## ScOCl [Pmmn]
r2SCAN+rVV10 results
V/N: 18.4 Å³ per atom

## trigonal PtFe₄P [P3̄m1]
r2SCAN results
V/N: 12.4 Å³ per atom

## cubic TaLi₃Se₄ [P4̄3m]
r2SCAN+rVV10 results
V/N: 29.6 Å³ per atom

## tetragonal CoCa₂H₅ [I4mm]
r2SCAN results
V/N: 10.7 Å³ per atom

## K3MnSbCO3 [P21]
r2SCAN results
V/N: 21.7 Å³ per atom

## Tl2CdTe4 [I-4]
r2SCAN+rVV10 results
V/N: 36.0 Å³ per atom

## rhombohedral AcRa₂SbO₆ [R3̄]
r2SCAN results
V/N: 17.4 Å³ per atom

## P2Te2O9 [Cc]
r2SCAN results
V/N: 13.2 Å³ per atom
observed: volume = 13.21 Å³/atom (298 K, diffraction)

## tetragonal ZnTh₂H₄ [I4/mcm]
r2SCAN+D4 results
V/N: 13.2 Å³ per atom

## rhombohedral NiKP₃O₉ [R3]
PBE results
V/N: 15.3 Å³ per atom
observed: volume = 14.58 Å³/atom (diffraction)

## monoclinic VFeCuO₅ [C2/c]
r2SCAN results
V/N: 12.1 Å³ per atom

## rhombohedral NbLi₂Se₂Br [R3̄m]
HSE06+D3 results
V/N: 17.0 Å³ per atom

## orthorhombic NiVAs [Pnma]
PBE results
V/N: 13.1 Å³ per atom

## trigonal Ni₃K₂F₉ [P3̄m1]
r2SCAN results
V/N: 12.9 Å³ per atom

## orthorhombic Ni₂Y₂Li₃Sb₃ [Imm2], no spin
r2SCAN results
V/N: 19.5 Å³ per atom

## orthorhombic Ca₂Tl₂O₅ [Cmcm], no spin
r2SCAN results
V/N: 14.0 Å³ per atom

## orthorhombic InCa₄Br₂Cl [Cmmm]
r2SCAN+rVV10 results
V/N: 29.0 Å³ per atom

## ZnTe [F-43m]
r2SCAN results
V/N: 28.6 Å³ per atom
observed: volume = 28.22 Å³/atom (diffraction)

## tetragonal Ni₄Ta₅As₄ [I4/m]
r2SCAN results
V/N: 14.3 Å³ per atom

## ZnHfN2 [P3m1]
PBE results
V/N: 12.3 Å³ per atom

## triclinic NaP₂N₄H [P1]
HSE06 results
V/N: 10.5 Å³ per atom

## MgHf3H8 [Pm-3m]
r2SCAN results
V/N: 8.6 Å³ per atom

## NaGaO2 [I-42d]
r2SCAN results
V/N: 12.8 Å³ per atom
observed: NaGaO2 (Pna21): volume = 13.12 Å³/atom (diffraction)

## monoclinic SnAg₂Se₃ [Cc]
r2SCAN+rVV10 results
V/N: 25.8 Å³ per atom

## orthorhombic Fe₂Zr₅H₁₂ [Cmmm]
r2SCAN results
V/N: 8.7 Å³ per atom

## monoclinic MoCrNa₂S₄ [P2/c]
r2SCAN results
V/N: 18.2 Å³ per atom

## triclinic Na₃B₅O₉ [P1]
r2SCAN results
V/N: 10.3 Å³ per atom

## tetragonal PdNa₂F₄ [I4/mmm]
r2SCAN+rVV10 results
V/N: 13.1 Å³ per atom

## tetragonal Ag₂BaSiO₄ [I4̄2m]
HSE06 results
V/N: 14.8 Å³ per atom

## orthorhombic PaAcO₄ [Pmmn]
r2SCAN results
V/N: 14.9 Å³ per atom

## monoclinic MnCuTlS₂ [Cc]
r2SCAN results
V/N: 20.4 Å³ per atom

## trigonal TiRh₂PdTe₆ [P3̄1c], no spin
r2SCAN results
V/N: 24.4 Å³ per atom